First-principles data

Formula	Symmetry	System	Method	Remark	Calculated smallest direct gap [eV]	experiment
Ge₃Si₃N₈	Pm	uniaxial [001] strain of +2%	HSE06@PBE	-	4.492	-
TlGaSeTe	-	sheet	HSE06@PBE	-	1.999	-
cubic perovskite BaZrO₃	-	uniaxial [111] strain of -0.8%	GW (G0W0 from PBE)	-	4.799	unstrained BaZrO3 (cubic perovskite, Pm-3m): smallest direct gap 4.89 eV (UV-visible transmittance)
chalcopyrite MgSiP₂	-	-	HSE06@PBE	-	2.034	band gap 2.03 eV (chalcopyrite)
Na₂Sb₂TeSe₃	Pm	(001) plane strained biaxially by -3%	PBE+D3(BJ)	-	1.196	-
YSc₄N₅	C2/m	+2% (001) biaxial strain, out-of-plane dimension fixed	mBJ	-	1.742	-
GeSiN₂O	P2₁	uniaxial [010] strain of +1%	HSE06@PBE	-	5.224	-
Hf3ZrO8	Cmmm	at 10 GPa	PBE0@PBE	-	6.231	-
Sb	-	sheet	revPBE+SOC	doubtful: the gap is so narrow that the bands may be crossed or inverted	0.179	-
ScGaO3	R32	-	HSE06 hybrid DFT	-	5.470	-
zinc blende ZnTe	-	+1% (001) biaxial strain, out-of-plane dimension fixed	GW (G0W0 from PBE)	-	1.814	unstrained ZnTe (F-43m): band gap 2.26 eV (298 K)
chalcopyrite ZnGeP₂	-	-	HSE06@PBE	-	2.031	smallest direct gap 2.39 eV (300 K, reflectance spectra)
Mo₃WSe₈	Imm2	+3.6% (010) biaxial strain, out-of-plane dimension fixed	DFT-LDA	-	0.974	-
YSc₂GaN₄	P2/m	-	DFT (PBE)	-	0.553	-
W₄SSe₇	Pm	(001) plane strained biaxially by +1%	HSE06@PBE	-	1.606	-
Sr₆CN₂Te	P4/mmm	-	GLLB-SC	-	1.251	-